Simulation summary

[PET-OMat-S (machine-learned potential)] CoRuMn₂Ge₂ (space group P-6m2, hexagonal) (remark: without LO-TO splitting): highest zone-center phonon frequency = 285 cm-1
[WC] RbLaS2 (space group R-3m), +2% biaxial strain in the (0001) plane (remark: without LO-TO splitting): highest zone-center phonon frequency = 235 cm-1
[PET-OMat-S (machine-learned potential)] Zn₂SeTe (space group P3m1, trigonal), (11-20) in-plane biaxial strain of -0.75% (remark: without LO-TO splitting): highest zone-center phonon frequency = 202 cm-1
[vdW-DF] In₂AsBi (space group P-4m2, tetragonal) (remark: without LO-TO splitting): highest zone-center phonon frequency = 116 cm-1
[PBE] tungsten ditelluride (WTe₂), ultrathin sheet, isotropic in-plane strain of +1% (remark: without LO-TO splitting): highest zone-center phonon frequency = 238 cm-1
[SevenNet-l3i5 (machine-learned potential)] zinc-blende GaSb (space group F-43m) (remark: without LO-TO splitting): highest zone-center phonon frequency = 175 cm-1; vs measured: highest zone-centre phonon 225.6 cm⁻¹ (zinc blende, Raman scattering)
[PET-OMat-S (machine-learned potential)] InAuCs₂I₆ (space group P4/mmm, tetragonal) (remark: without LO-TO splitting): highest zone-center phonon frequency = 133 cm-1
[PBE] spinel cadmium thioaluminate (remark: without LO-TO splitting): highest zone-center phonon frequency = 414 cm-1; vs measured: CdAl2S4 (I-4): highest zone-centre phonon 447 cm⁻¹ (at room temperature, by Raman scattering, on a single crystal)
[BLYP] ZrSnO₃ (space group Pm-3m, cubic), at a pressure of 5 GPa (remark: without LO-TO splitting): highest zone-center phonon frequency = 552 cm-1
[PET-OMat-S (machine-learned potential)] GeBi2Te4, sheet, +4% biaxial strain in its plane (remark: without LO-TO splitting): highest zone-center phonon frequency = 128 cm-1
[PET-OMAD-S (machine-learned potential)] InScY₂N₄ (space group R3m, rhombohedral) (remark: without LO-TO splitting): highest zone-center phonon frequency = 598 cm-1
[PBE] W₂Ta (space group Fmmm, orthorhombic), (001) in-plane biaxial strain of +0.75% (remark: without LO-TO splitting): highest zone-center phonon frequency = 188 cm-1